formula & symmetry & functional & result & experiment \\
\hline
L12 NbRh$_3$ & - & r2SCAN meta-GGA & lattice constant a 3.867 Å & a = 3.865 Å (L1_2) \\
Nd$_{10}$OSe$_{14}$ & I4$_1$/acd & r²SCAN+rVV10 & lattice constant a 15.652 Å; c lattice constant 20.690 Å & a = 15.598, c = 20.629 Å (293 K, diffraction) \\